Q: What does a fit to the RPA's screening (on r2SCAN's bands) give for AlNaSe2 [I4/mcm]?
A: The inverse range of the screening is 1.17 Å⁻¹.

Q: What does r2SCAN give for B2CaO6Ti [R-3]?
A: The density is 3.27 g/cm³, the energy above competing phases is 7 meV/atom and the cohesive energy is 6.66 eV/atom.

Q: What does r2SCAN give for NiSi2Y2 [C2/m]?
A: The computed band gap is 0.00 eV.

In experiments on LaRhO3 (Pnma), the volume is 12.43 Å³/atom (294 K, diffraction).
Q: What does r2SCAN give for LaRhO3 [R-3c]?
A: The volume is 12.4 Å³/atom.

Task: estimate the HSE06 result for AlInO3 [R3c].
Answer: computed least direct gap 4.12 eV

Q: What does PBE give for La2Ru [I4/mcm]?
A: The magnetic moment is 0.00 μB/atom.

Task: estimate the r2SCAN+U result for the neutral oxygen vacancy (V_O) in Mn8O21Sr8 [P2/m] (in the oxygen-rich limit).
Answer: formation energy 1.38 eV

Q: What does PBE-D4 give for ATO-type SiO2 at 295 K and 8 bar (10% CF4 in N2, emptied to 0.02 bar)?
A: The working capacity is 0.521 mmol/g and the share released is 57.6 %.